With DD-RSH-CAM, we obtain for CaPb<sub>4</sub>S<sub>5</sub> in I4/m a calculated widest band gap in the vicinity of the Fermi level of 1.678 eV and a calculated energy separation between the highest filled and lowest empty states of 1.678 eV.
With r²SCAN-L, we obtain for a neutral Ga antisite on the Hf site (GaHf) in Hf<sub>2</sub>Mn<sub>3</sub>Ga in R-3m (24-atom cell, from the pure elements) (remark: doubtful: it includes the strain energy of another functional's geometry) a formation energy E<sub>f</sub> of 0.8 eV.
With r2SCAN meta-GGA, we obtain for a Fe atom occupying an Ir lattice site (FeIr) in Sr<sub>2</sub>CaIr in Pnma (1 in 8) a ΔE<sub>sub</sub> of 2.4 eV.
With r2SCAN meta-GGA, we obtain for AuY5Te4 in I4/m a calculated electronic band gap of 0.0 eV.
With HSE06 hybrid DFT, we obtain for a neutral Se antisite on the Te site (SeTe) (site 4 of 6) in a sheet of Bi<sub>5</sub>SbSe<sub>3</sub>Te<sub>6</sub> (30-atom cell) a calculated widest band gap in the vicinity of the Fermi level of 1.111 eV and a calculated energy separation between the highest filled and lowest empty states of 1.111 eV.
Calculations on the (100) Hf<sub>8</sub>Si surface in I4/mmm (9.3 Å film) with r2SCAN meta-GGA yield a surface energy σ of 2.0 J m-2.
Calculations on a neutral Sn-on-Ga antisite (site 3 of 4) in Ca2AgGa6Sn in P-4m2 (30-atom cell) with r2SCAN meta-GGA yield a mean density of states in a window of roughly ±0.4 eV centred on E<sub>F</sub> of 0.231 states/eV per atom.
Calculations on Cu<sub>3</sub>Ta<sub>2</sub>O<sub>8</sub> in P-1 with SevenNet-0 (machine-learned potential) (remark: not the ground state) yield a G<sub>VRH</sub> of 36.10 GPa, a modulus of elasticity (Hill average) of 93.84 GPa, a highest phonon frequency at q = 0 for the cell used in the calculation of 753.3 cm⁻¹, a Poisson's ratio (Hill) of 0.300, a longitudinal wave speed c<sub>L</sub> in a polycrystal of 4.206 km/s and a polycrystalline transverse sound velocity of 2.249 km/s.
Calculations on an isolated sheet of GeO (germanous oxide) in Imm2 (1 layer) with rVV10 yield a m<sub>e</sub>* of 0.66 m_0.
Calculations on SrAg2AlSe4 in I222 with DFT (PBEsol) yield a ΔH<sub>f</sub> of -0.8 eV per atom.
With BEEF-vdW, we obtain for a Cu atom occupying a Cd lattice site (CuCd) (site 1 of 2) in Cd<sub>2</sub>Zn<sub>2</sub>Se<sub>3</sub>Te in R3m (1 in 8) (remark: doubtful: it includes the strain energy of another functional's geometry) a ΔE<sub>sub</sub> of 1.4 eV.
Calculations on the (11-20) AlB<sub>3</sub>P<sub>2</sub>As<sub>2</sub> surface in P3m1 (8.4 Å film) with HSE06 hybrid DFT yield a calculated electronic band gap of 1.0 eV.
Calculations on an isolated sheet of TiSnPtSe<sub>6</sub> in P312 (1 layer) with DFT-LDA (remark: doubtful: it includes the strain energy of another functional's geometry) yield a ΔH<sub>f</sub> of -0.5 eV per atom.
Calculations on the (001) surface of Sc4CSn2 in I4/mmm (7.4 Å film) with r2SCAN meta-GGA yield an E<sub>vac</sub> − E<sub>VBM</sub> of 3.9 eV.
With DFT (PBEsol), we obtain for Lu<sub>3</sub>Ru<sub>2</sub>Ni in P4/mmm an elastic stiffness coefficient c<sub>33</sub> of 218.1 GPa, an elastic stiffness coefficient c<sub>44</sub> of 49.16 GPa, a Poisson's ratio (Hill) of 0.301, a longitudinal wave speed c<sub>L</sub> in a polycrystal of 4.074 km/s, a polycrystalline transverse sound velocity of 2.175 km/s and a Θ<sub>D</sub> (elastic) of 278.4 K.
With optB86b-vdW, we obtain for a Bi atom occupying a Sn lattice site (BiSn) in a sheet of TiNiSnS<sub>3</sub> (1 in 6) a mean density of states in a window of roughly ±0.4 eV centred on E<sub>F</sub> of 0.427 states/eV per atom.
With r²SCAN+SOC, we obtain for the point defect Br$_\text{Se}$ in ordered CdS$_{0.25}$Se$_{0.25}$Te$_{0.5}$ in Amm2 (1 of 4 replaced) (remark: doubtful: it includes the strain energy of another functional's geometry) a ΔE<sub>sub</sub> of 0.6 eV.
With HSE06 hybrid DFT, we obtain for a neutral C vacancy (site 3 of 3) in Ta5Ti3C8 in C2/m (32-atom cell) a mean density of states in a window of roughly ±0.4 eV centred on E<sub>F</sub> of 0.241 states/eV per atom.
With DFT-LDA, we obtain for a neutral Co vacancy (VCo) in Ru<sub>2</sub>CoNiAl<sub>4</sub> in P4/mmm (32-atom cell) (remark: doubtful: the average over energy may be far from the value at the Fermi level itself, and can even change the other way) a mean density of states in a window of roughly ±0.4 eV centred on E<sub>F</sub> of 0.341 states/eV per atom.
Calculations on the (010) surface of YO2 in C2/m (7.4 Å film) with r2SCAN meta-GGA yield an electron affinity of 1.0 eV.
With r²SCAN+SOC, we obtain for a W atom occupying a Ta lattice site (WTa) in Zr<sub>2</sub>TaRh in P4/mmm (1 in 8) a mean density of states in a window of roughly ±0.4 eV centred on E<sub>F</sub> of 0.781 states/eV per atom.
Calculations on the (110) La<sub>2</sub>ScZn surface in P4mm (7.5 Å film) with r²SCAN+SOC yield a work function Φ of 3.0 eV.
In experiments on bulk YNi2B2C (I4/mmm), the band gap is 0 eV (a metal, no gap). Calculations on the (100) face of YNi<sub>2</sub>B<sub>2</sub>C (yttrium nickel borocarbide) in I4/mmm (5.3 Å film) with r²SCAN+rVV10 yield a calculated electronic band gap of 0.0 eV.
With PET-MAD-S 1.6 (machine-learned potential), we obtain for Ra<sub>2</sub>CaSeO<sub>6</sub> in Fm-3m a G<sub>VRH</sub> of 73.61 GPa, a modulus of elasticity (Hill average) of 180.9 GPa, an elastic stiffness coefficient c<sub>11</sub> of 209.3 GPa, an elastic stiffness coefficient c<sub>12</sub> of 61.98 GPa, an elastic stiffness coefficient c<sub>44</sub> of 73.56 GPa and a Poisson's ratio (Hill) of 0.229.